{"formula": "SrPdInF", "sg": "P4/nmm", "xc": "DFT-r2SCAN", "cell volume per atom [Å³/atom]": 22}
{"formula": "Ta3Ru2Ir5Cu10", "sg": "P4/mmm", "case": "non-spin-polarized", "xc": "DFT-PBE", "cell volume per atom [Å³/atom]": 14}
{"formula": "Ca2CuFeN2", "sg": "P42/mcm", "xc": "DFT-r2SCAN", "cell volume per atom [Å³/atom]": 15}
{"formula": "RbGd2AgS4", "sg": "Cmcm", "xc": "r²SCAN+rVV10", "cell volume per atom [Å³/atom]": 25}
{"formula": "Nd4N2S3", "sg": "C2/m", "xc": "DFT-PBE", "cell volume per atom [Å³/atom]": 24}
{"formula": "LiBa2GaS4", "sg": "P21/m", "xc": "r²SCAN+rVV10", "cell volume per atom [Å³/atom]": 25}
{"formula": "Mn2NiCuAs2", "sg": "P-62m", "xc": "DFT-r2SCAN", "cell volume per atom [Å³/atom]": 14}
{"formula": "U2VC3", "sg": "R-3m", "xc": "DFT-r2SCAN", "cell volume per atom [Å³/atom]": 12}
{"formula": "RbMgP", "sg": "P4/nmm", "xc": "DFT-PBE", "cell volume per atom [Å³/atom]": 27}
{"formula": "Al6C3N2", "sg": "R-3m", "experimental value": "volume = 11.08 Å³/atom (diffraction)", "xc": "DFT-r2SCAN", "cell volume per atom [Å³/atom]": 11}
{"formula": "RaBaReO4", "sg": "P4/nmm", "xc": "DFT-r2SCAN", "cell volume per atom [Å³/atom]": 16}
{"formula": "KReO2F4", "sg": "P-421m", "xc": "r²SCAN+rVV10", "cell volume per atom [Å³/atom]": 17}
{"formula": "FrBHBr3", "sg": "Pnma", "xc": "HSE06+D3", "cell volume per atom [Å³/atom]": 29}
{"formula": "ReMnAl4", "sg": "P6422", "xc": "DFT-r2SCAN", "cell volume per atom [Å³/atom]": 14}
{"formula": "MnCuGe", "sg": "R3m", "xc": "DFT-r2SCAN", "cell volume per atom [Å³/atom]": 16}
{"formula": "TlCu2TaS4", "sg": "Ama2", "experimental value": "volume = 23.07 Å³/atom (diffraction)", "xc": "DFT-r2SCAN", "cell volume per atom [Å³/atom]": 24}
{"formula": "Rb3AlO3", "sg": "C2/m", "xc": "r²SCAN+rVV10", "cell volume per atom [Å³/atom]": 19}
{"formula": "Cs2ThCl6", "sg": "P-3m1", "experimental value": "volume = 33.68 Å³/atom (diffraction)", "xc": "r²SCAN0", "cell volume per atom [Å³/atom]": 34}
{"formula": "ordered Cs0.5Na0.5LaO2", "sg": "P2/m", "xc": "r²SCAN+rVV10", "cell volume per atom [Å³/atom]": 19}
{"formula": "Mn2(PO4)(OH)·5H2O", "sg": "P1", "xc": "r²SCAN+U+rVV10", "cell volume per atom [Å³/atom]": 9}
{"formula": "V2FePt3", "sg": "C2/m", "xc": "DFT-r2SCAN", "cell volume per atom [Å³/atom]": 14}
{"formula": "WBeB4", "sg": "P-6m2", "xc": "DFT-r2SCAN", "cell volume per atom [Å³/atom]": 8}
{"formula": "TlCrS2", "sg": "R-3m", "experimental value": "TlCrS2 (R3m): volume = 19.80 Å³/atom (diffraction)", "xc": "DFT-PBE", "cell volume per atom [Å³/atom]": 21}
{"formula": "CuAu-ordered CuAlSe2", "experimental value": "CuAlSe2 (I-42d): volume = 21.54 Å³/atom (diffraction)", "xc": "DFT-r2SCAN", "cell volume per atom [Å³/atom]": 22}
{"formula": "Li4CrF7", "sg": "F-43m", "xc": "r²SCAN+U", "cell volume per atom [Å³/atom]": 12}
{"formula": "CsK2Ho(PO4)2", "sg": "P-3m1", "experimental value": "volume = 16.04 Å³/atom (293 K, diffraction)", "xc": "DFT-r2SCAN", "cell volume per atom [Å³/atom]": 16}
{"formula": "tetragonal TlInTe2", "experimental value": "volume = 32.28 Å³/atom (diffraction)", "xc": "DFT-r2SCAN", "cell volume per atom [Å³/atom]": 34}
{"formula": "K3Li5In4", "sg": "I222", "xc": "DFT-r2SCAN", "cell volume per atom [Å³/atom]": 29}
{"formula": "Sc3Zr2In3", "sg": "P63/mcm", "xc": "DFT-r2SCAN", "cell volume per atom [Å³/atom]": 24}
{"formula": "Na2CrO2", "sg": "P21/m", "xc": "DFT-r2SCAN", "cell volume per atom [Å³/atom]": 14}
{"formula": "Zr6CoCd2", "sg": "P-62m", "xc": "DFT-PBE", "cell volume per atom [Å³/atom]": 21}
{"formula": "Sr2MnIrO6", "sg": "Cmc21", "xc": "DFT-r2SCAN", "cell volume per atom [Å³/atom]": 12}